DFT results

Compound	Space group	Case	Method	Remark	Result	experiment
triclinic ordered Ga$_{2}$Te$_{1.5}$Se$_{1.5}$	P1	at a pressure of 6 GPa	DFT (PBEsol)	doubtful	direction-averaged optical dielectric constant 11.85; orientationally averaged refractive index in the long-wavelength limit 3.443	-
Bi2CrInO6	R3	-	SevenNet-l3i5 (machine-learned potential)	-	bulk modulus K 107 GPa	-
hexagonal AgCu$_{2}$Sn$_{2}$	P$\bar{6}$m2	-	DFT (r2SCAN)	-	atomic volume 19.4 Å³/atom	-
orthorhombic WAlS$_{4}$	Cmmm	under +3.6% shear between [100] and [001]	optPBE-vdW	-	theoretical VBM–CBM gap 0.00 eV	-
P	R-3m	at 6 GPa	DD-r2SCANH	-	theoretical VBM–CBM gap 0.84 eV	P (black phosphorus (orthorhombic), Cmce) at ambient pressure: band gap = 0.33 eV (4.4 K, scanning tunneling spectroscopy)
monoclinic Hf$_{2}$TaMoS$_{4}$Se$_{4}$	C2/m	-	rVV10	not the ground state	net magnetization 0.18 μB per atom	-
trigonal BaPtSeO$_{6}$	P312	-	DD-r2SCANH	-	theoretical VBM–CBM gap 4.69 eV	-
orthorhombic ordered Ba$_{0.5}$Sr$_{0.5}$Ag$_{2}$	Immm	-	DFT (PBEsol)	without LO-TO splitting	ω$_{max}$(Γ) 147 cm-1	-
4H-stannic sulfide	-	biaxial ε$_{∥}$ = +1%, (0001) plane	HSE06+D3(BJ)	-	theoretical VBM–CBM gap 2.08 eV	unstrained SnS2 (4-layer polytype, P63mc): band gap = 2.22 eV (optical absorption)
K2PdF3Cl	Amm2	-	PET-MAD-S 1.6 (machine-learned potential)	without LO-TO splitting	ω$_{max}$(Γ) 506 cm-1	-
rhombohedral Te$_{2}$P$_{2}$S	R$\bar{3}$m	-	rVV10	-	second-order elastic constant C$_{13}$ 20.01 GPa; second-order elastic constant C$_{33}$ 45.55 GPa; second-order elastic constant C$_{44}$ 15.27 GPa; isotropic Poisson ratio (VRH) 0.246	-
Ti2NbWN2	P4mm	-	PET-MAD-S 1.6 (machine-learned potential)	-	atomic volume 12.3 Å³/atom	-